GGA-PBEsol gives C15 GdNi2 a volume of 15 Å3/atom.

PET-OMAD-S (machine-learned potential) predicts that α-GeTe [R3m] has a volume of 26 Å3/atom. Experimentally, GeTe (Fm-3m) has a volume of 27.16 Å³/atom (diffraction).

LDA gives ScTaO4 [I-4m2, No. 119] (-0.75% uniaxial strain along [001]) a volume of 13 Å3/atom.

BLYP gives SnSSe [I4_1md, No. 109] (+1.5% uniaxial strain along [110]) a volume of 29 Å3/atom.